[rev-vdW-DF2] Janus PtSSe in P3m1, free-standing 2D crystal, 1 layer (remark: doubtful): ionization potential = 6.2 eV
[PBE] monoclinic CrWB8 in C2/m: lattice constant a = 7.474 Å, lattice constant b = 2.926 Å, lattice constant c = 7.444 Å
[PBE] orthorhombic ordered LiTa0.5Nb0.5O3 in Amm2 (remark: without LO-TO splitting): highest zone-center phonon = 862 cm-1
[LDA] monoclinic gallium sesquioxide, (001) face, 11.4 Å film: computed smallest direct gap = 0.928 eV [measured: bulk Ga2O3 (β, C2/m): smallest direct gap 4.9 eV (ARPES)]
[PBE] trigonal NbTa2C3 in P-3m1, titanium on the niobium site (TiNb), 1 in 4: density of states within about 0.4 eV of the Fermi level = 0.333 states/eV per atom
[PW91] chalcopyrite AISe: volume = 29 Å³/atom [measured: volume 27.00 Å³/atom (diffraction)]
[PBE] PdBa2O3, (100)-oriented slab, about 10 Å thick, with Sr for the outermost Ba: density of states within about 0.2 eV of the Fermi level = 0.349 states/eV per atom
[PBE] monoclinic copper diphosphide (CuP2) in P21/c, (110) face, 7.1 Å film (remark: doubtful: it includes the strain energy of another functional's geometry): surface energy = 0.7 J/m2
[MACE-MPA-0 (machine-learned potential)] tetragonal SnPb4Se5 in I4/mmm, (100) face, 4.3 Å film: surface energy = 0.2 J/m2
[PET-MAD-S 1.6 (machine-learned potential)] alpha-moly disilicide, (001) face, 15.6 Å film: surface energy = 2.1 J/m2
[PBE] rhombohedral ordered Mg0.2Hg0.8S in R3m, (11-20) face, 4.2 Å film: electron affinity = 4.2 eV
[LDA] trigonal GeBiSb3Te7 in P3m1, neutral tellurium vacancy (VTe) (site 1 of 7), 36-atom cell, from the pure elements (remark: doubtful: it includes the strain energy of another functional's geometry): formation energy = 1.9 eV
[r²SCAN] cubic Ca3GeN in Pm-3m: lattice constant a = 4.791 Å, density = 3.123 g/cm³, mean distance to the nearest neighbour = 2.594 Å, mean distance from Ge to its 12 nearest neighbours = 3.388 Å [measured: a = 4.757 Å (powder X-ray diffraction)]
[WC] B1 lutetium(III) nitride (remark: doubtful): shear modulus (Hill average) = 145.6 GPa, Young's modulus (Hill average) = 339.7 GPa, elastic constant C11 = 370.1 GPa, elastic constant C12 = 69.36 GPa, elastic constant C44 = 142.5 GPa, Poisson's ratio (Hill average) = 0.166
[LDA] rhombohedral ordered Cd0.75Hg0.25S0.25Te0.75 in R3m: computed band gap = 0.2 eV
[LDA] MoP in P3m1, As substituting for P, 1 in 18: density of states within about 0.4 eV of the Fermi level = 0.405 states/eV per atom
[PBE] EuCuO2 in R-3m: volume = 17 Å³/atom [measured: volume 16.23 Å³/atom (diffraction)]
[HSE06] monoclinic ordered In0.25Ga0.75As0.25P0.25Sb0.5 in Cm (remark: doubtful: it includes the strain energy of another functional's geometry): energy of mixing from InGa3As2Sb2 and InGa3P2Sb2 in the Cm structure = 9.223 meV/atom
[PBE] Ga5AlSe6, free-standing 2D crystal (remark: doubtful): ionization potential = 5.8 eV
[PBE+D3(BJ)] MgAgSb in F-43m, (110) surface, 4.6 Å film: density of states within about 0.2 eV of the Fermi level = 0.111 states/eV per atom
[HSE06@PBE] zirconium(IV) oxide (ZrO2), (100)-oriented slab, about 9 Å thick, with Hf for the outermost Zr: ionization potential = 6.3 eV
[PET-OMat-S (machine-learned potential)] orthorhombic ordered TaGe0.5Si1.5 in Amm2, (010) face, 7.0 Å film: surface energy = 1.8 J/m2
[MACE-MPA-0+D3(BJ) (machine-learned potential)] theta-aluminum(III) oxide, (001) face, 5.5 Å film: surface energy = 1.2 J/m2 [measured: Al2O3 (phase not stated): mean surface energy 0.905 J/m² (face)]
[r²SCAN] orthorhombic ordered Hf0.25Zr0.75O2 in Immm, (010) face, 10.4 Å film: electron affinity = 4.2 eV
[PBE] orthorhombic Re2Nb2TaSc in Imm2, zirconium on the niobium site (ZrNb), 25% Zr: density of states within about 0.4 eV of the Fermi level = 0.602 states/eV per atom
[PBEsol] β-iron tetraphosphide in C2/c, (001) face, 19.2 Å film (remark: doubtful): work function = 5.2 eV
[r2SCAN+D3(BJ)] trigonal ordered GaP0.5Sb0.5 in P3m1, (11-20) face, 8.3 Å film (remark: doubtful: it includes the strain energy of another functional's geometry): surface energy = 0.6 J/m2
[rVV10] monoclinic ordered W0.5Mo0.5S1.75Te0.25 in Cm: computed widest gap near the Fermi level = 0.769 eV, computed gap between filled and empty levels = 0.769 eV
[PBE] Cu2PBr in R3m, (11-20) surface, 7.3 Å film (remark: doubtful: the cells may differ in a second way, such as a distortion that only some of them made, so their differences needn't come from the stated change): surface energy = -0.2 J/m2
[LDA] rhombohedral cadmium dichloride (CdCl2) in R-3m, free-standing 2D crystal, 3 layers: electron affinity = 4.9 eV
[PBE] orthorhombic Zr3HfCN3 in Amm2, neutral nitrogen interstitial (N_i), 32-atom cell, from the pure elements (remark: doubtful: it includes the strain energy of another functional's geometry): formation energy = 3.0 eV
[HSE06+D3(BJ)-ATM] orthorhombic ordered Cd0.5Zn1.5SO in Amm2 (remark: doubtful: it includes the strain energy of another functional's geometry): energy of mixing from CdZn3O4 and CdZn3S4 in the Amm2 structure = 8.511 meV/atom